Computed values

HSE06 predicts that MoTiTe4 [P4/mmm] (-0.75% biaxial strain in the (001) plane) has a maximum spin magnetic moment on a single atom of 1.872 μ_B.
GGA-PBEsol gives rhombohedral Ni3TeO6 [R3] (remark: not the ground state) a maximum spin magnetic moment on a single atom of 1.557 μ_B. When it is measured, the ordered moment is 2.03 μB (for Ni, neutron powder diffraction).
r²SCAN gives tetragonal ordered Cs0.5Rb0.5FeF4 [P4/nmm] a maximum spin magnetic moment on a single atom of 4.250 μ_B.
AM05 gives monoclinic MgMnTe2 [Cm] a maximum spin magnetic moment on a single atom of 4.279 μ_B.